DFT results

MACE-MPA-0 (machine-learned potential) predicts that Hf4AsGeN2 in P-6m2 has a V/N of 15.3 A^3/atom. DFT-HSE06 gives Zr$_{4}$PdPt in No. 123 a V/N of 19.9 A^3/atom. DFT-HSE06 predicts that Sc$_{3}$ZnAl$_{2}$ in No. 123 (under biaxial strain of +1.5% in the (110) plane) has a V/N of 19.5 A^3/atom. r²SCAN+D3(BJ) predicts that niobium(IV) oxide in No. 194 has a V/N of 12.3 A^3/atom. In the lab, NbO2 (I41/a) shows a volume of 11.72 Å³/atom (diffraction).